Simulation summary

At the r2SCAN level, a N_C center in CSbTi₂ (space group #166) (1 in 7) shows a lattice constant a of 3.232 Å, a lattice constant c of 20.07 Å, a mean distance from the doped site to its 6 nearest neighbours of 2.125 Å and a change in volume per atom of -0.440 %.

At the PBEsol level, a film, in (110) orientation, of Cu₂Mg₃Rh (about 9 Å thick) shows a lattice constant a of 4.431 Å, a lattice constant b of 9.117 Å, a mean distance to the nearest neighbour of 2.617 Å and a height between the outermost atoms of 7.171 Å.

At the r2SCAN level, a Sn_Si center in LaMgPdSi₂ (space group #119) (1 in 10) shows a lattice constant a of 4.256 Å, a lattice constant c of 10.94 Å, a mean distance from the doped site to its 5 nearest neighbours of 2.724 Å and a change in volume per atom of 2.481 %.

According to r2SCAN, Se substituting for As (site 3 of 3) in Al7N2As5 (space group Cm) (1 in 10) has a lattice constant a of 6.376 Å, a lattice constant b of 26.75 Å, a lattice constant c of 3.744 Å, a mean distance from the doped site to its 4 nearest neighbours of 2.534 Å and a change in volume per atom of 0.099 %.

At the r2SCAN level, AlBaGa (space group #129) shows a lattice constant a of 4.479 Å, a lattice constant c of 8.356 Å, a density of 4.637 g/cm³, a mean distance to the nearest neighbour of 2.938 Å and a shortest distance between two atoms of 2.728 Å.

According to r2SCAN, Mg2ScZrAu2Ag2 (space group P-4m2) has a lattice constant a of 4.733 Å and a lattice constant c of 6.662 Å.

At the HSE06 level, a W_Al center in chalcopyrite silver thioaluminate (space group #122) (1 in 10) shows a lattice constant a of 5.738 Å, a lattice constant c of 10.47 Å, a mean distance from the doped site to its 4 nearest neighbours of 2.321 Å and a change in volume per atom of 0.633 %.

According to HSE06, beta-zinc molybdenum oxide has a lattice constant a of 4.700 Å, a lattice constant b of 5.781 Å, a lattice constant c of 4.854 Å, a density of 5.674 g/cm³, a mean distance to the nearest neighbour of 1.837 Å and a β of the conventional cell of 90.53 °. Experiment gives it a = 4.699, b = 5.749, c = 4.904 Å (powder X-ray diffraction, on the paper's own axes). Experiment gives ZnMoO4 (P-1) a density of 4.34 g/cm³.

According to r2SCAN, O₈V₃Zn₂ (space group #12) (remark: doubtful: the cell may not be fully relaxed) has a lattice constant a of 10.39 Å, a lattice constant b of 5.697 Å and a lattice constant c of 4.943 Å.

According to r2SCAN, an As_Si center in alpha-strontium disilicide (1 in 16) has a lattice constant a of 6.568 Å, a mean distance from the doped site to its 3 nearest neighbours of 2.522 Å and a change in volume per atom of 1.101 %.

According to r2SCAN, a Mg_Be center (site 2 of 2) in beryllium diphosphide (space group #15) (1 in 8) has a lattice constant a of 10.20 Å, a lattice constant b of 10.21 Å, a lattice constant c of 8.055 Å, a mean distance from the doped site to its 4 nearest neighbours of 2.399 Å and a change in volume per atom of 4.898 %.

At the r2SCAN level, As substituting for Co in TaCo2Al (space group Fm-3m) (1 in 16) shows a lattice constant a of 5.960 Å, a mean distance from the doped site to its 8 nearest neighbours of 2.660 Å and a change in volume per atom of 1.978 %.

At the PBEsol level, As₂Hf₆Mn (space group #189) shows a lattice constant a of 7.376 Å, a lattice constant c of 3.501 Å, a density of 12.84 g/cm³, a mean distance to the nearest neighbour of 2.699 Å and a mean distance from As to its 9 nearest neighbours of 2.834 Å.

At the PBEsol level, a N_O center in fluorite americium(IV) oxide (1 in 16) shows a lattice constant a of 5.319 Å, a mean distance from the doped site to its 4 nearest neighbours of 2.280 Å and a change in volume per atom of -0.473 %.

At the r2SCAN level, a Sb_Nb center in A15 AuNb₃ (2.08% Sb) shows a lattice constant a of 5.223 Å, a mean distance from the doped site to its 14 nearest neighbours of 3.073 Å and a change in volume per atom of 0.394 %.

At the r2SCAN level, orthorhombic ruthenium diboride shows a lattice constant a of 2.870 Å, a lattice constant b of 4.646 Å and a lattice constant c of 4.040 Å. In experiments on it, a = 2.865, b = 4.645, c = 4.045 Å (diffraction, on the paper's own axes).